{"formula": "ScGaAl2N4", "sg": "Pm", "case": "Si substituting for Al (site 2 of 2), 1 in 8", "xc": "DFT-PBEsol", "unit cell dimension a [Å]": 5.130, "b-axis length [Å]": 3.206, "unit-cell parameter c [Å]": 5.605, "mean dopant–neighbour distance over the 4 closest atoms [Å]": 1.784, "relative change in mean atomic volume [%]": -0.367}
{"formula": "L10 NiFe(110) slab", "case": "7.0 Å film", "xc": "DFT (LDA)", "remark": "doubtful: it includes the strain energy of another functional's geometry", "E_surf [J m⁻²]": 3.07}
{"formula": "Ga₇As₄Sb₃", "sg": "R3, No. 146", "case": "nitrogen at the arsenic position (N_As) (site 2 of 2), 1 in 8", "xc": "r2SCAN+rVV10", "substitutional energy [eV]": 1.13}
{"formula": "CrPtTe2", "sg": "P-3m1", "case": "(11-20) surface, 4.2 Å film", "xc": "DFT (LDA)", "density of states within about 0.2 eV of the Fermi energy [states/eV per atom]": 0.530, "largest on-site spin moment [μ_B]": 2.639}
{"formula": "monoclinic GaAlO3", "sg": "C2/m", "case": "(100) surface, 11.8 Å film", "xc": "DFT (LDA)", "computed band gap [eV]": 3.21, "lab value": "GaAlO3 (alloy, R-3c): band gap = 6.45 eV (film, XPS energy-loss onset)"}
{"formula": "Pd₂GaSb", "case": "(100) film, about 7 Å thick (on the ordered crystal's own axes), with Pb for the outermost Sb", "xc": "DFT-PBEsol", "WF [eV]": 4.27}
{"formula": "Pd₂Ni₅(100) slab", "sg": "C2/m, No. 12", "case": "4.2 Å film", "xc": "MEAM (force field)", "E_surf [J m⁻²]": 1.72}
{"formula": "InGaS2", "sg": "R3m", "case": "sheet, 1 layer", "xc": "PBE+D3(BJ)", "harmonic mean of the directional hole effective masses [mₑ]": 3.614}
{"formula": "monoclinic ZrO₂(010) slab", "sg": "P2₁/c, No. 14", "case": "13.1 Å film", "xc": "DFT-r2SCAN", "E_surf [J m⁻²]": 2.59, "lab value": "ZrO2 (monoclinic, P21/c): mean surface energy = 3.4 J/m² (surface enthalpy, anhydrous surface, averaged over facets, calorimetry on nanoparticles)"}
{"formula": "Nb₂CO", "sg": "P6̄m2, No. 187", "xc": "SevenNet-0 (machine-learned potential)", "remark": "without LO-TO splitting", "highest Γ-point phonon frequency [cm^-1]": 516}
{"formula": "tetragonal PbTiO₃", "xc": "LDA+U", "remark": "doubtful: it relaxed to a cell whose proportions differ from the given one's by over 8%", "volume per atom [Å^3/atom]": 12.0, "lab value": "volume = 12.62 Å³/atom (298 K, diffraction)"}
{"formula": "CaFeOS", "sg": "P63mc", "case": "neutral Fe vacancy, 32-atom cell", "xc": "DFT-PBEsol", "remark": "not the ground state", "max. displacement of host atoms [Å]": 0.394}